Within PW91, the ruthenium cobalt nickel silicide RuCoNiSi6 (I4mm, no. 107) (at 6 GPa) is found to have a density of states within about 0.2 eV of the Fermi level of 0.340 states/eV per atom.
Ti4C3N (Pm-3m) was studied in GGA-PBE, where its density of states within about 0.2 eV of the Fermi level equals 0.225 states/eV per atom, its shear modulus (Hill average) equals 194.6 GPa, its Young's modulus (Hill average) equals 466.6 GPa, its elastic constant C11 equals 531.5 GPa, its elastic constant C12 equals 121.9 GPa and its elastic constant C44 equals 188.1 GPa.
hcp Ti (+0.75% uniaxial strain along [0001]) was studied in GGA-PBE, where its volume equals 17.4 Å³ per atom. Experimentally, unstrained Ti (P63/mmc) has a volume of 17.66 Å³/atom (diffraction).
intermetallic Li4Rh2ZnPb (R3m, no. 160) was studied in GGA-PBE (remark: doubtful: it includes the strain energy of another functional's geometry), where its formation energy equals -0.29 eV per atom.
Within GFN1-xTB (tight binding), SiC3 (R3m, no. 160) (+0.75% biaxial strain in the (0001) plane) is found to have a volume of 8.4 Å³ per atom.
intermetallic RuIr (Pm-3m, no. 221) was studied in GGA-PBE (remark: doubtful), where its magnetic moment equals 0.89 μB per atom.
Within GGA-PBEsol, Ruddlesden–Popper Na2La2Ti3O10 (at 4 GPa) is found to have a theoretical smallest direct gap of 2.190 eV. In the lab, Na2La2Ti3O10 (I4/mmm) at ambient pressure shows a band gap of 3.5 eV (powder).
Within GGA-PBE, the cobalt phosphide Co2P (Fm-3m, no. 225) (+2.25% biaxial strain in the (001) plane, other dimensions held) is found to have a theoretical band gap of 0.00 eV.
Within GGA-PBE, intermetallic FeCoAgPb (F-43m, no. 216) (at 12 GPa) (remark: doubtful) is found to have a density of states within about 0.2 eV of the Fermi level of 0.461 states/eV per atom and a spin polarisation near the Fermi level of -15.25 %.
Within GGA-PBEsol, B2 NiAl (-2.4% uniaxial strain along [001], other dimensions held) is found to have a theoretical band gap of 0.00 eV. Measurements on unstrained NiAl (CsCl structure, Pm-3m) find a band gap of 0 eV (metallic, no gap).
A 2D slab of tin sulfide SnS2 was studied in DFT-LDA (remark: without LO-TO splitting), where its highest zone-center phonon equals 362 cm⁻¹.
Within GGA-PBEsol, intermetallic CoPdNi (P3m1, no. 156) (+3% biaxial strain in the (11-20) plane, other dimensions held) is found to have a density of states within about 0.2 eV of the Fermi level of 1.288 states/eV per atom, a mean Fermi velocity of 2.913 10⁵ m/s, a spin polarisation near the Fermi level of -71.45 %, a largest spin moment on one atom of 1.861 μB, an energy relative to the unstrained cell of 30.38 meV/atom and a mean in-plane stress, positive in tension of 12.61 GPa.